When monoclinic Bi2Rh is calculated with r2SCAN+rVV10, the formation energy per atom is -0.23 eV/atom. When Mg9V2O12 in C2/m is calculated with r2SCAN+U, the formation energy per atom is -2.90 eV/atom. When paramontroseite VO2 is calculated with r2SCAN+U, the formation energy per atom is -2.41 eV/atom. In the lab, VO2 (P21/c) shows a formation enthalpy of -713.8 kJ/mol (298 K, Kubaschewski thermochemical tables). We ran r2SCAN+rVV10 on monoclinic Sn5AlCd5Ag12GdTe12Se12 in C2, No. 5 and found that its formation energy per atom is -0.37 eV/atom. When rhombohedral Al2La2Si2As in R-3m, No. 166 is calculated with r2SCAN+rVV10, the formation energy per atom is -0.85 eV/atom. We ran r²SCAN on monoclinic Fe3MnAs8 in P2/m, No. 10 and found that its formation energy per atom is -0.17 eV/atom. We ran r²SCAN on trigonal Nb13Ag2S24 in P3m1, No. 156 and found that its formation energy per atom is -1.21 eV/atom. We ran HSEsol on cubic MgKBO3 in P213, No. 198 and found that its formation energy per atom is -2.57 eV/atom. When hexagonal Pd3KGeSi in P-6m2, No. 187 is calculated with r²SCAN, the formation energy per atom is -0.48 eV/atom. When α-Sn2Co3 is calculated with r²SCAN, the formation energy per atom is 0.10 eV/atom. In experiments on Sn2Co3 (NiAs type, P63/mmc), the formation enthalpy is -56.4 kJ/mol, or -0.117 eV/atom (298 K). We ran r²SCAN on LaHfO3F in Cc and found that its formation energy per atom is -3.92 eV/atom. We ran r²SCAN on orthorhombic Ta2MgO6 in Pbcn, No. 60 and found that its formation energy per atom is -3.10 eV/atom. When tetragonal PbSrS2 in P4/mmm, No. 123 is calculated with r2SCAN+rVV10, the formation energy per atom is -1.59 eV/atom. When triclinic Ca4Ni3VP8O28 in P1, No. 1 is calculated with r2SCAN+U, the formation energy per atom is -2.63 eV/atom. When triclinic Al6GeTcSi16O48 in P1, No. 1 is calculated with r2SCAN+rVV10, the formation energy per atom is -2.81 eV/atom. When rhombohedral Tl2Zr3N2 in R-3m, No. 166 is calculated with r²SCAN, the formation energy per atom is -1.07 eV/atom.